We ran r²SCAN on CdHgZn2Te2Se2 (P1) and found that its hole conductivity effective mass (directional harmonic mean) is 0.173 m_e.

When C11H17NO3 (P1) (-0.75% uniaxial deformation along [001]) is calculated with HSE06+D3(BJ) (remark: doubtful), the hole conductivity effective mass (directional harmonic mean) is 5.811 m_e.

When Ca2Cu2Cr2TeS5 (Pm) is calculated with r²SCAN (remark: doubtful), the hole conductivity effective mass (directional harmonic mean) is 1.038 m_e.

When Cu2AlBS4 (P1) is calculated with r²SCAN, the hole conductivity effective mass (directional harmonic mean) is 0.760 m_e, the median optical transition energy E_med is 5.871 eV and the total energy with respect to the I-4-ordered phase is 61.98 meV atom⁻¹.

We ran HSE06 on AgNaIn2S4 (I-42m) (remark: doubtful) and found that its hole conductivity effective mass (directional harmonic mean) is 0.663 m_e.

We ran r²SCAN on BaHfTa2O8 (P-3m1) and found that its hole conductivity effective mass (directional harmonic mean) is 2.840 m_e, its Hill shear modulus is 25.37 GPa, its aggregate Young's modulus Y (VRH) is 67.43 GPa, its elastic constant C11 is 123.5 GPa and its elastic constant C12 is 75.04 GPa.

We ran rVV10 on C6H11NO2 (P-1) (remark: doubtful: the cell isn't fully relaxed) and found that its hole conductivity effective mass (directional harmonic mean) is 7.451 m_e.

We ran LAK on RbIBr6 (R-3m) (remark: doubtful: it relaxed to a cell whose proportions differ from the given one's by over 8%) and found that its hole conductivity effective mass (directional harmonic mean) is 0.193 m_e and its median optical transition energy E_med is 1.728 eV.

We ran r2SCAN+D3(BJ) on InGaAlTe3 (Cm) and found that its hole conductivity effective mass (directional harmonic mean) is 0.657 m_e.

When NaNbO3 (P4mm) (+1.8% shear strain between [001] and [110]) is calculated with HSE06 (remark: doubtful), the hole conductivity effective mass (directional harmonic mean) is 1.486 m_e.

When C6H2F4O2 (P21/c) (at 1.5 GPa) is calculated with r2SCAN+D3(BJ) (remark: doubtful), the hole conductivity effective mass (directional harmonic mean) is 6.666 m_e.

We ran LDA on ZrS3 (Cmcm) and found that its hole conductivity effective mass (directional harmonic mean) is 1.053 m_e. When ZrS3 (P21/m) is measured, the hole mass is 0.87 m_e (along b, nano-ARPES).

We ran SCAN on LaLiCdAs2 (P3m1) ((0001) biaxial strain, ε = +0.75%) and found that its hole conductivity effective mass (directional harmonic mean) is 0.252 m_e.

We ran r2SCAN-L on BiGa2AlN4 (Ama2) and found that its hole conductivity effective mass (directional harmonic mean) is 0.940 m_e.

We ran LAK on KH2PO3S (Cm) ((001) biaxial strain, ε = +3%) and found that its hole conductivity effective mass (directional harmonic mean) is 5.985 m_e, its ΔE vs. the undeformed cell is 4.666 meV atom⁻¹ and its mean in-plane stress σ_∥ (positive = tensile) is 2.014 GPa.

When CrN2 (P-6m2) is calculated with PBEsol, the hole conductivity effective mass (directional harmonic mean) is 0.594 m_e, the Hill shear modulus is 257.9 GPa, the aggregate Young's modulus Y (VRH) is 622.0 GPa, the elastic constant C11 is 563.5 GPa and the elastic constant C12 is 168.4 GPa.

When SnSe (I4/m) ((001) biaxial strain, ε = +1.6%) is calculated with r²SCAN (remark: doubtful), the hole conductivity effective mass (directional harmonic mean) is 0.778 m_e. In the lab, unstrained SnSe (orthorhombic, distorted NaCl, Pnma) shows a hole mass of 0.15 m_e.

We ran r2SCAN+D3(BJ) on WMo3S6Se2 (Imm2) and found that its hole conductivity effective mass (directional harmonic mean) is 0.759 m_e.

When LaAlS3 (R-3c) is calculated with r²SCAN, the hole conductivity effective mass (directional harmonic mean) is 0.495 m_e.

We ran r²SCAN on Mg2SnSiAs4 (I-4) ((100) biaxial strain, ε = -2%) and found that its hole conductivity effective mass (directional harmonic mean) is 0.316 m_e, its median optical transition energy E_med is 4.261 eV, its ΔE vs. the undeformed cell is 5.538 meV atom⁻¹ and its mean in-plane stress σ_∥ (positive = tensile) is -1.763 GPa.

We ran r2SCAN+rVV10 on Pb2SeTe (Cm) and found that its hole conductivity effective mass (directional harmonic mean) is 0.195 m_e and its median optical transition energy E_med is 2.736 eV.

When In2TeSe (P3m1) is calculated with BEEF-vdW (remark: doubtful: the gap is so narrow that the bands may be inverted), the hole conductivity effective mass (directional harmonic mean) is 0.159 m_e.

When Tl2MnF6 (P-3m1) is calculated with LDA, the hole conductivity effective mass (directional harmonic mean) is 1.494 m_e and the maximum local spin moment is 2.607 Bohr magnetons.

We ran PBEsol on YGe2TaO8 (I-4m2) (+3% uniaxial deformation along [001]) and found that its hole conductivity effective mass (directional harmonic mean) is 1.147 m_e, its ΔE vs. the undeformed cell is 11.60 meV atom⁻¹ and its uniaxial stress σ (positive in tension) is 10.33 GPa.

When octafluoronaphthalene (C10F8) (pressurized to 0.5 GPa) is calculated with r2SCAN+D3(BJ) (remark: doubtful), the hole conductivity effective mass (directional harmonic mean) is 7.593 m_e.

We ran r2SCAN+D3(BJ) on C14H4Br10 (P-1) and found that its hole conductivity effective mass (directional harmonic mean) is 1.966 m_e.

We ran r²SCAN on Yb2CN2Cl2 (C2/m) (remark: 4f levels left out) and found that its hole conductivity effective mass (directional harmonic mean) is 1.482 m_e, its Hill shear modulus is 29.15 GPa, its aggregate Young's modulus Y (VRH) is 76.04 GPa, its ν (Hill average) is 0.304 and its longitudinal wave velocity of the polycrystalline aggregate is 4.054 km s⁻¹.

When Mg2C3 (Pnnm) (+2% biaxial strain in the (001) plane) is calculated with LMBJ (remark: doubtful), the hole conductivity effective mass (directional harmonic mean) is 1.374 m_e.

When In3GaSe4 (P3m1) (-0.8% uniaxial deformation along [11-20]) is calculated with r2SCAN+D3(BJ), the hole conductivity effective mass (directional harmonic mean) is 0.245 m_e, the ΔE vs. the undeformed cell is 0.375 meV atom⁻¹ and the uniaxial stress σ (positive in tension) is -0.531 GPa.

We ran rVV10 on C18H4I4N4S4 (P-1) and found that its hole conductivity effective mass (directional harmonic mean) is 2.893 m_e.

When C17H22B10 (P-1) is calculated with r2SCAN+D3(BJ) (remark: doubtful), the hole conductivity effective mass (directional harmonic mean) is 5.446 m_e.

We ran r2SCAN+D3(BJ) on GeAsSe (Pnna) ((001) biaxial strain, ε_∥ = +2.25%, ε_⊥ = 0) (remark: doubtful) and found that its hole conductivity effective mass (directional harmonic mean) is 0.703 m_e.